Experimentally, LaTaO4 (monoclinic P21/c) has an electronic permittivity of 4.63 (ceramic, 300 K, infrared reflectivity fit).
Q: What does r2SCAN give for LaTaO4 (Cmc21)?
A: The lowest optical phonon at the zone centre (negative if imaginary) is 54.38 cm⁻¹, the mean electronic relative permittivity is 4.692 and the long-wavelength refractive index (mean over directions) is 2.166.